Simulation summary

AM05 run on tetragonal Sc4ZrRu5 (101) surface in P4/mmm, 12.5 Å film finished: density of states within about 0.2 eV of the Fermi level = 0.902 states/eV per atom
r2SCAN run on hexagonal BaCrS3 (10-10) surface in P63/mmc, 22.8 Å film finished: density of states within about 0.2 eV of the Fermi level = 0.665 states/eV per atom, spin polarisation near the Fermi level = 82.93 %, largest spin moment on one atom = 2.374 μB
r2SCAN run on Co in Fm-3m finished: density of states within about 0.2 eV of the Fermi level = 0.643 states/eV per atom, mean Fermi velocity = 5.466 10⁵ m/s, spin polarisation near the Fermi level = -60.52 %, largest spin moment on one atom = 1.958 μB, orbital moment of the most magnetic element = 0.070 μB [expt.: Co (cubic close-packed (fcc), nanocrystalline, Fm-3m): ordered moment 1.8 μB (film, 21.6 nm, for Co, 300 K, SQUID magnetometry)]
r2SCAN run on Ba2Ag3Se2S2 in I4/mmm, (100) surface, 7.1 Å film (remark: doubtful) finished: density of states within about 0.2 eV of the Fermi level = 0.266 states/eV per atom